compound & symmetry & case & theory & calculated direct gap E$_g$,dir [eV] & measured \\
\hline
Na5AgF6 & P2/m & - & LDA & 2.229 & - \\
Sn$_2$GeSiO$_8$ & C2 & -1.5% equibiaxial strain in (001) & rSCAN & 3.209 & - \\
PbGeSe$_2$ & P4mm & - & HSEsol & 1.141 & - \\
ZrRuN$_2$ & R-3m & - & SCAN & 1.101 & - \\
Ba$_3$Ti$_2$SnO$_9$ & Cmmm & +1% equibiaxial strain in (001) & PBE & 2.303 & - \\
In$_2$GaAlP$_4$ & R3m & P = 2 GPa & LDA & 0.751 & - \\
YTaO$_4$ & P-4m2 & P = 4 GPa & GW (G0W0 from LDA) & 4.466 & YTaO4 (C2/c) at ambient pressure: optical gap 5.0 eV (single crystal, absorption edge from Tauc plots of polarized transmittance) \\
AsSbSeTe$_2$ & - & ultrathin sheet & HSE06 & 0.915 & - \\